Experiment gives TeO2 (P212121) a volume of 15.23 Å³/atom (diffraction). TeO₂ [P2₁2₁2₁] was studied in r2SCAN+D4, where its mean atomic volume equals 15 Å3/atom.